Simulation summary

When VPd3 (Pm-3m) (-1% biaxial strain in the (001) plane) is calculated with rSCAN (remark: doubtful: the cells may be in different spin or electronic states, so their differences needn't come from the stated change), the density of states within about 0.2 eV of the Fermi level is 1.087 states/eV per atom, the mean Fermi velocity is 2.380 10⁵ m/s, the spin polarisation near the Fermi level is 77.75 % and the largest spin moment on one atom is 1.627 μB. When C16H8N2 (P-1) is calculated with PET-MAD-S 1.6+D3(BJ) (machine-learned potential), the volume is 10 Å³/atom. In the lab, it shows a volume of 10.38 Å³/atom (103 K, diffraction).